{"compound": "orthorhombic KH8N3", "space_group": "C2221", "method": "HSE06", "lattice parameter a [Å]": 7.129, "b-axis length [Å]": 9.953, "unit-cell parameter c [Å]": 6.691, "experiment": "a = 6.839, b = 9.953, c = 6.59 Å (on the paper's own axes)"}
{"compound": "tetragonal Ti3GeO8", "space_group": "P-4m2", "method": "r²SCAN", "lattice parameter a [Å]": 3.736, "unit-cell parameter c [Å]": 9.635}
{"compound": "monoclinic CdZn6O7", "space_group": "C2", "method": "r²SCAN", "lattice parameter a [Å]": 10.31, "b-axis length [Å]": 4.633, "unit-cell parameter c [Å]": 7.311}
{"compound": "tetragonal Cs2IrCl4Br2", "space_group": "I4/mmm", "method": "r²SCAN", "lattice parameter a [Å]": 7.569, "unit-cell parameter c [Å]": 9.906, "ρ_calc [g/cm^3]": 4.445, "average nearest-neighbor distance ⟨dNN⟩ [Å]": 2.666, "shortest interatomic distance [Å]": 2.347}
{"compound": "InSb-IV", "space_group": "Cmcm", "system": "Ti substituting for In (site 1 of 2), 1 in 12", "method": "GGA-PBEsol", "lattice parameter a [Å]": 5.985, "b-axis length [Å]": 6.133, "unit-cell parameter c [Å]": 17.34, "average nearest-neighbor distance at the 8-coordinate dopant site [Å]": 3.066, "relative change in volume per atom [%]": -2.648}
{"compound": "hexagonal TiVInC", "space_group": "P63mc", "method": "GGA-PBEsol", "lattice parameter a [Å]": 3.048, "unit-cell parameter c [Å]": 13.71, "ρ_calc [g/cm^3]": 6.793, "average nearest-neighbor distance ⟨dNN⟩ [Å]": 2.263, "shortest interatomic distance [Å]": 2.033}
{"compound": "MgPd7Te2", "space_group": "Fmmm", "system": "S substituting for Te, 1 in 6", "method": "r²SCAN", "lattice parameter a [Å]": 5.688, "b-axis length [Å]": 5.689, "unit-cell parameter c [Å]": 21.65, "average nearest-neighbor distance at the 8-coordinate dopant site [Å]": 2.540, "relative change in volume per atom [%]": -2.008}
{"compound": "orthorhombic GeSi6C", "space_group": "Amm2", "method": "r²SCAN", "lattice parameter a [Å]": 3.668, "b-axis length [Å]": 7.403, "unit-cell parameter c [Å]": 10.43}